CaAl4S7 [Pmn21] | r²SCAN | bulk-to-shear modulus ratio 1.23 | longitudinal speed of sound 4.61 km s⁻¹ | transverse sound velocity 2.88 km s⁻¹ | average acoustic velocity 3.17 km s⁻¹ | Debye characteristic temperature 328 K | minimum lattice thermal conductivity κ_min 0.69 W/mK
LuNiGa2 [Cmcm] | r²SCAN (remark: metallic, and in good metals electrons carry most of the heat) | bulk-to-shear modulus ratio 1.72 | longitudinal speed of sound 4.56 km s⁻¹ | transverse sound velocity 2.61 km s⁻¹ | average acoustic velocity 2.90 km s⁻¹ | Debye characteristic temperature 342 K | minimum lattice thermal conductivity κ_min 0.85 W/mK
C2/c FeSiO3 clinopyroxene | r2SCAN+U | bulk-to-shear modulus ratio 2.08 | longitudinal speed of sound 5.89 km s⁻¹ | transverse sound velocity 3.19 km s⁻¹ | average acoustic velocity 3.56 km s⁻¹ | Debye characteristic temperature 474 K | minimum lattice thermal conductivity κ_min 1.4 W/mK; vs expt.: FeSiO3 (Pbca): longitudinal speed of sound = 6.524 km/s (295 K, Voigt-Reuss-Hill average of measured elastic constants), mean speed of sound = 4.026 km/s (measured elastic constants), Debye temperature = 540 K (single crystal, from elastic constants, mean sound speed from measured single-crystal elastic constants); FeSiO3 (pyroxene (ferrosilite), Pbca): transverse speed of sound = 3.72 km/s
HfTiMnCo [P4mm] | r²SCAN (remark: metallic, and in good metals electrons carry most of the heat) | bulk-to-shear modulus ratio 1.94 | longitudinal speed of sound 5.36 km s⁻¹ | transverse sound velocity 2.96 km s⁻¹ | average acoustic velocity 3.30 km s⁻¹ | Debye characteristic temperature 405 K | minimum lattice thermal conductivity κ_min 1.1 W/mK